SrCaRu₂O₆ (I4̄2m, No. 121), (001) in-plane biaxial strain of +1.2%
functional: MACE-MPA-0 (machine-learned potential)
mean atomic volume: 12.3 A^3/atom

Sc₂AlN₃ (P3̄m1, No. 164)
functional: GGA-PBEsol
mean atomic volume: 10.2 A^3/atom

LiBr (P63/mmc), -3% biaxial strain in the (10-10) plane
functional: PBE+SOC
mean atomic volume: 20.3 A^3/atom
measured: unstrained LiBr (Fm-3m): volume 20.81 Å³/atom (diffraction)

TaAl (P4/mmm, No. 123)
functional: SCAN
mean atomic volume: 16.3 A^3/atom

Mg₃HgSTe₃ (P3m1, No. 156)
functional: GGA-PBEsol
mean atomic volume: 30.8 A^3/atom

TaNb₃N₄ (Pmmm, No. 47)
functional: GGA-PBEsol
mean atomic volume: 10.5 A^3/atom

hexagonal diamond Si (P6₃/mmc, No. 194), (101̄0) in-plane biaxial strain of +0.5%
functional: PET-OMAD-S (machine-learned potential)
mean atomic volume: 20.2 A^3/atom
measured: unstrained Si (Fd-3m): volume 20.02 Å³/atom (diffraction)

VIr5Ag2B2 (P4/mbm)
functional: GGA-PBE
mean atomic volume: 13.5 A^3/atom

Ga₄Se₃S (P3m1, No. 156), P3m1 ordered phase, 17% dissimilar pairs
functional: PET-MAD-S 1.6+D3(BJ) (machine-learned potential)
mean atomic volume: 23.6 A^3/atom

Y₂ScInN₄ (Cm, No. 8), (001) in-plane biaxial strain of +1%
functional: GGA-PBEsol
mean atomic volume: 13.3 A^3/atom

SnTe (P6̄m2, No. 187)
functional: GGA-PBE
mean atomic volume: 32.9 A^3/atom
measured: SnTe (Fm-3m): volume 31.55 Å³/atom (diffraction)

HfZrTi₂S₈ (P3m1, No. 156), (0001) in-plane biaxial strain of +1.5%
functional: optB88-vdW
mean atomic volume: 21.5 A^3/atom